Q: What does r²SCAN+D3(BJ) give for PtTeSe in P2/m?
A: The volume is 23.0 Å³ per atom.

Task: estimate the rVV10 result for SnPtS2Te2 in P3m1 (+1% biaxial strain in the (0001) plane) (remark: doubtful: it relaxed to a cell whose proportions differ from the given one's by over 8%).
Answer: volume 25.7 Å³ per atom

Q: What does GGA-PBEsol give for KCuH2 in C2/m (+3% axial strain in the [001] direction)?
A: The volume is 15.8 Å³ per atom.

Task: estimate the MACE-MPA-0 (machine-learned potential) result for CdB2ZrS3O3 in P1.
Answer: volume 17.5 Å³ per atom

Task: estimate the GGA-PBEsol result for YNi3Au2 in P6/mmm.
Answer: volume 15.7 Å³ per atom

Q: What does PET-OMAD-S+D3(BJ) (machine-learned potential) give for CsYHgBr6 in P312 (remark: doubtful: it relaxed to a cell whose proportions differ from the given one's by over 8%)?
A: The volume is 36.0 Å³ per atom.

Q: What does GGA-PBEsol give for Cd4SnS5 in Imm2?
A: The volume is 26.1 Å³ per atom.

Q: What does r²SCAN+SOC give for ordered Hf0.5Zr0.5Li in P4mm?
A: The volume is 21.6 Å³ per atom.

Q: What does GGA-PBEsol give for ZnSb2 in I4122?
A: The volume is 26.7 Å³ per atom.

Q: What does PET-OMAD-S (machine-learned potential) give for CdAlBiS in R3m?
A: The volume is 28.1 Å³ per atom.

Q: What does PET-OMat-S (machine-learned potential) give for zinc-blende cadmium telluride (+2% axial strain in the [001] direction)?
A: The volume is 36.5 Å³ per atom.
Experiment gives unstrained CdTe (F-43m) a volume of 34.01 Å³/atom (diffraction).

Task: estimate the r²SCAN result for niobium pentoxide in C2/m.
Answer: volume 17.4 Å³ per atom
When it is measured, the volume is 14.64 Å³/atom (diffraction).

Task: estimate the GGA-PBEsol result for MgZnNa2F6 in Fm-3m.
Answer: volume 12.3 Å³ per atom

Task: estimate the r²SCAN result for SrPdH6 in R-3m.
Answer: volume 10.4 Å³ per atom

Task: estimate the HSE result for PbMn2O6 in P-31m (remark: not the ground state).
Answer: volume 10.5 Å³ per atom

Q: What does SevenNet-0 (machine-learned potential) give for RhCo4 in I4/m?
A: The volume is 11.5 Å³ per atom.

Task: estimate the revPBE0+SOC result for In2Al5As4Bi3 in R3m.
Answer: volume 28.5 Å³ per atom

Q: What does PET-MAD-S 1.6 (machine-learned potential) give for Cs2CaI4 in I4/mmm?
A: The volume is 51.8 Å³ per atom.

Q: What does HSE give for ordered In0.25Ga0.75P in Pmm2?
A: The volume is 21.6 Å³ per atom.

Task: estimate the GGA-PBEsol result for Ag4SrP2 in R-3m.
Answer: volume 19.0 Å³ per atom

Q: What does GGA-PBEsol give for MgYAu4 in F-43m?
A: The volume is 19.5 Å³ per atom.

Q: What does AM05 give for eta-AuSn4 in Ccce ((010)-plane biaxial strain: +1.6%)?
A: The volume is 25.6 Å³ per atom.
Experiment gives unstrained AuSn4 (Aea2) a volume of 24.84 Å³/atom (diffraction).

Task: estimate the r²SCAN result for BaSrZr2O6 in I-42m.
Answer: volume 14.4 Å³ per atom

Task: estimate the optB88-vdW result for GeIBr2 in C2/m (under 4 GPa).
Answer: volume 30.7 Å³ per atom